DFT results

WFeRu$_{6}$ (P4/mmm), shear strain of +1.12% between the [001] and [110] directions
functional: DFT (PBEsol)
remark: not the ground state
mean distance to the nearest neighbour: 2.610 Å
shortest distance from Ru to its first shell of neighbours: 2.577 Å
longest distance from Ru to its first shell of neighbours: 2.756 Å

Cd$_{2}$Hg$_{4}$S$_{3}$Se$_{3}$ (P3m1), +3.6% equibiaxial strain in (0001), other strain components zero
functional: DFT (r2SCAN)
mean distance to the nearest neighbour: 2.644 Å
shortest distance from Hg to its first shell of neighbours: 2.613 Å
longest distance from Hg to its first shell of neighbours: 2.727 Å

AuSbAs (P213), on the lattice of AuBiAs
functional: DFT (r2SCAN)
mean distance to the nearest neighbour: 2.690 Å
mean distance from the Sb site to its 4 nearest neighbours: 2.784 Å

Sr2Ca2SiGe (Imma), +3% biaxial strain in the (001) plane, other dimensions held
functional: hybrid DFT (HSE06)
mean distance to the nearest neighbour: 3.112 Å
shortest distance from Ge to its first shell of neighbours: 3.094 Å
longest distance from Ge to its first shell of neighbours: 3.170 Å

PdGe (palladium monogermanide) (Cmcm), using the PdSb cell parameters
functional: DFT (r2SCAN)
mean distance to the nearest neighbour: 2.760 Å
mean distance from the Ge site to its 6 nearest neighbours: 2.760 Å

Mo$_{4}$Ir$_{2}$PtAg (Pmm2), +2.25% equibiaxial strain in (001), other strain components zero
functional: DFT (r2SCAN)
mean distance to the nearest neighbour: 2.787 Å
shortest distance from Mo to its first shell of neighbours: 2.754 Å
longest distance from Mo to its first shell of neighbours: 2.898 Å

ScNb$_{4}$Fe$_{5}$ (P4/mmm), [100] axis strained by +2.4%, remaining dimensions unchanged
functional: DFT (PBEsol)
mean distance to the nearest neighbour: 2.624 Å
shortest distance from Nb to its first shell of neighbours: 2.572 Å
longest distance from Nb to its first shell of neighbours: 2.649 Å

CoNi$_{4}$ (I4/mmm), using the RhNi$_{4}$ cell parameters
functional: DFT (PBEsol)
mean distance to the nearest neighbour: 2.484 Å
mean distance from the Co site to its 12 nearest neighbours: 2.500 Å

W$_{2}$S$_{3}$I$_{2}$Br$_{2}$ (P1)
functional: r2SCAN+rVV10
remark: doubtful: the cells may differ in a second way, such as a distortion that only some of them made, so their differences needn't come from the stated change
mean distance to the nearest neighbour: 2.410 Å
mean distance from the S site to its 2 nearest neighbours: 2.261 Å

NiPd$_{5}$ (C2/m), using the PtPd$_{5}$ cell parameters
functional: DFT (r2SCAN)
mean distance to the nearest neighbour: 2.746 Å
mean distance from the Ni site to its 12 nearest neighbours: 2.765 Å

HfIr3 (Pm-3m)
functional: DFT (r2SCAN)
mean distance to the nearest neighbour: 2.787 Å
lattice constant a: 3.942 Å
mean distance from the Hf site to its 12 nearest neighbours: 2.787 Å
measured: a = 3.926 Å (diffraction)

Nb3Ru4In (R-3m), +1.5% biaxial strain in the (0001) plane, other dimensions held
functional: DFT (r2SCAN)
mean distance to the nearest neighbour: 2.683 Å
shortest distance from Nb to its first shell of neighbours: 2.644 Å
longest distance from Nb to its first shell of neighbours: 3.215 Å

1T-platinum diselenide (P$\bar{3}$m1), [11$\bar{2}$0] axis strained by +1%, remaining dimensions unchanged
functional: r2SCAN+D3(BJ)
mean distance to the nearest neighbour: 2.514 Å
shortest distance from Se to its first shell of neighbours: 2.514 Å
longest distance from Se to its first shell of neighbours: 2.521 Å

PbMg$_{2}$Se$_{2}$Te (P3m1)
functional: DFT (r2SCAN)
remark: doubtful
mean distance to the nearest neighbour: 2.853 Å
lattice constant c: 10.34 Å

Ga$_{2}$O$_{3}$ (gallium oxide) (Pnma), using the Sc$_{2}$O$_{3}$ cell parameters
functional: hybrid DFT (HSE06)
mean distance to the nearest neighbour: 1.868 Å
mean distance from the Ga site to its first shell of neighbours: 2.331 Å

Ti$_{5}$Nb$_{4}$Ir (P4/mmm), using the Ti$_{5}$Mo$_{4}$Ir cell parameters
functional: DFT (PBEsol)
mean distance to the nearest neighbour: 2.683 Å
mean distance from the Nb site to its 8 nearest neighbours: 2.708 Å

Ru$_{3}$Ir$_{4}$ (I4/mmm), using the Ni$_{3}$Ir$_{4}$ cell parameters
functional: DFT (r2SCAN)
mean distance to the nearest neighbour: 2.572 Å
mean distance from the Ru site to its 12 nearest neighbours: 2.613 Å

Ca$_{2}$LaPt$_{2}$PdGe$_{3}$ (Amm2), using the Ca$_{2}$LaPt$_{2}$PdSn$_{3}$ cell parameters
functional: DFT (PBEsol)
mean distance to the nearest neighbour: 2.840 Å

Ti$_{2}$Ag$_{2}$CoCuAl$_{2}$ (P$\bar{4}$m2), using the Ti$_{2}$Rh$_{2}$CoCuAl$_{2}$ cell parameters
functional: DFT (PBEsol)
mean distance to the nearest neighbour: 2.573 Å
mean distance from the Ag site to its 8 nearest neighbours: 2.588 Å

Ti$_{2}$CrAg (P4/mmm), using the Zr$_{2}$CrAg cell parameters
functional: DFT (r2SCAN)
mean distance to the nearest neighbour: 2.795 Å
mean distance from the Ti site to its 13 nearest neighbours: 3.000 Å

CoMn (P4/mmm), on the lattice of IrMn
functional: DFT (PBEsol)
mean distance to the nearest neighbour: 2.594 Å
mean distance from the Co site to its 12 nearest neighbours: 2.616 Å

Hf$_{2}$NbSe$_{2}$Te$_{4}$ (P3m1), +4.5% equibiaxial strain in (0001), other strain components zero
functional: r2SCAN+D3(BJ)
mean distance to the nearest neighbour: 2.815 Å
shortest distance from Hf to its first shell of neighbours: 2.713 Å
longest distance from Hf to its first shell of neighbours: 2.879 Å

In3GaBP5 (R3m), on the lattice of In3GaBAs5
functional: DFT (r2SCAN)
mean distance to the nearest neighbour: 2.412 Å
mean distance from the P site to its first shell of neighbours: 2.520 Å

MgPb3S2SeTe (I4mm), +1.6% uniaxial strain along [110], other dimensions held
functional: DFT (r2SCAN)
mean distance to the nearest neighbour: 2.776 Å
shortest distance from Mg to its first shell of neighbours: 2.462 Å
longest distance from Mg to its first shell of neighbours: 2.582 Å